DFT results

Q: What does DFT (PBEsol) give for monoclinic AsFeO4 [P21/c] (remark: not the ground state)?
A: The largest atomic spin magnetic moment is 3.788 Bohr magnetons.
Experimentally, it has an ordered moment of 4.01 μB (for Fe, 4.2 K, time-of-flight neutron powder diffraction).

Q: What does r2SCAN meta-GGA give for Cr2Mg2O7 (110) [C2/m] (14.8 Å thick)?
A: The largest atomic spin magnetic moment is 1.472 Bohr magnetons.

Task: estimate the DFT (PBEsol) result for substitutional Ge on the Al site (Ge_Al) in AlF5Mn [Cmcm] (1/6 substitution).
Answer: largest atomic spin magnetic moment 4.264 Bohr magnetons

Q: What does HISS give for EuKO3Pd (100) [C2/m] (18.9 Å thick)?
A: The largest atomic spin magnetic moment is 5.971 Bohr magnetons.

Q: What does DFT (PBEsol) give for F2MnS2Sr2 [P-4m2]?
A: The largest atomic spin magnetic moment is 3.811 Bohr magnetons.

Q: What does r2SCAN meta-GGA give for F6HoNaRb2 [Fm-3m]?
A: The largest atomic spin magnetic moment is 3.914 Bohr magnetons.

Task: estimate the r²SCAN+rVV10 result for As2CoO6 (10-11) [P-31m] (6.1 Å thick) (remark: not the ground state).
Answer: largest atomic spin magnetic moment 2.633 Bohr magnetons

Q: What does DFT (PBEsol) give for the (001) surface of NdSbTe [P4/nmm] (9.2 Å film)?
A: The largest atomic spin magnetic moment is 2.983 Bohr magnetons.

Q: What does HISS give for FeNb2O6 (001) [C2/m] (11.9 Å thick)?
A: The largest atomic spin magnetic moment is 3.551 Bohr magnetons.

Q: What does v2-sregTM give for KS2Sm (11-20) [R-3m] (4.1 Å thick)?
A: The largest atomic spin magnetic moment is 5.045 Bohr magnetons.

Q: What does HLE17 give for substitutional Pb on the Ga site (Pb_Ga) in GaNO2Zn2 [Cmc21] (1/6 substitution)?
A: The largest atomic spin magnetic moment is 0.211 Bohr magnetons.

Q: What does AK13 give for CrMg2S8Y3 [R-3m]?
A: The largest atomic spin magnetic moment is 3.207 Bohr magnetons.

Task: estimate the HSE12s result for Ni4O8Sr [R-3m].
Answer: largest atomic spin magnetic moment 1.808 Bohr magnetons

Q: What does vdW-DF give for a sheet of InSnCrF6 [P3] (1 layer)?
A: The largest atomic spin magnetic moment is 2.784 Bohr magnetons.

Task: estimate the HSE06 hybrid DFT result for Br6K2Ru [C2/m].
Answer: largest atomic spin magnetic moment 1.610 Bohr magnetons

Q: What does r2SCAN meta-GGA give for orthorhombic EuF3?
A: The largest atomic spin magnetic moment is 5.964 Bohr magnetons.

Task: estimate the PBEsol+SOC result for Cl6Cs2CuMn (100) [I4/mmm] (3.6 Å thick).
Answer: largest atomic spin magnetic moment 3.652 Bohr magnetons and highest atom-resolved orbital moment m_L in absolute value 0.003 Bohr magnetons

Q: What does DFT (PBEsol) give for Cs2MnP2Se6 [P21/c]?
A: The largest atomic spin magnetic moment is 4.338 Bohr magnetons.

Q: What does LDA+U give for Li4NbFe3O12 [P2] (remark: not the ground state)?
A: The largest atomic spin magnetic moment is 2.801 Bohr magnetons.

Task: estimate the HSE03 result for a (101) film of Mn3N2 (ca. 11 Å thick, outermost manganese exchanged for cadmium).
Answer: largest atomic spin magnetic moment 3.250 Bohr magnetons

Task: estimate the DFT (PBEsol) result for Sb substituting for Te (site 2 of 2) in BaSrTe2 [R3m] (1 in 14) (remark: doubtful: two programs disagree under PBEsol).
Answer: largest atomic spin magnetic moment 0.451 Bohr magnetons

Q: What does HSE06 hybrid DFT give for IrTe6V2 (010) [C2/m] (5.9 Å thick) (remark: doubtful: a missing or small moment may come from starting with too little spin, or none)?
A: The largest atomic spin magnetic moment is 0.009 Bohr magnetons.

Task: estimate the r2SCAN meta-GGA result for double perovskite Ca2FeO6Os (010) (5.5 Å thick).
Answer: largest atomic spin magnetic moment 3.733 Bohr magnetons

Task: estimate the r2SCAN meta-GGA result for Fe4NiPd4 (001) [I4/mmm] (3.6 Å thick).
Answer: largest atomic spin magnetic moment 3.300 Bohr magnetons

Q: What does r2SCAN meta-GGA give for AuBaGdSe3 [Cmcm]?
A: The largest atomic spin magnetic moment is 7.014 Bohr magnetons.

Q: What does TASK give for Gd7I12Ru [R-3] (remark: doubtful)?
A: The largest atomic spin magnetic moment is 7.073 Bohr magnetons.

Task: estimate the DFT (PBEsol) result for Ca2CrNbO6 (010) [P21/c] (5.5 Å thick) (remark: not the ground state).
Answer: largest atomic spin magnetic moment 2.167 Bohr magnetons

Q: What does r2SCAN meta-GGA give for Ru substituting for Cu in SrCuO2 [Cmcm] (1 in 8) (remark: doubtful)?
A: The largest atomic spin magnetic moment is 1.815 Bohr magnetons.

Q: What does DFT-LDA give for 2H-VSe2 [P63/mmc] (remark: doubtful: the moment doesn't fit the electron count, so bands are partly filled on this k-mesh)?
A: The largest atomic spin magnetic moment is 1.014 Bohr magnetons.

Task: estimate the r2SCAN meta-GGA result for substitutional Ti on the Zn site (Ti_Zn) in Al2O4Zn spinel (1/8 substitution) (remark: doubtful).
Answer: largest atomic spin magnetic moment 1.402 Bohr magnetons

Q: What does HSE06 hybrid DFT give for the (100) surface of Pr2O2Te [I4/mmm] (4.0 Å film)?
A: The largest atomic spin magnetic moment is 1.902 Bohr magnetons.

Task: estimate the r2SCAN meta-GGA result for BaIrO6Sc (11-20) [P312] (5.3 Å thick).
Answer: largest atomic spin magnetic moment 0.000 Bohr magnetons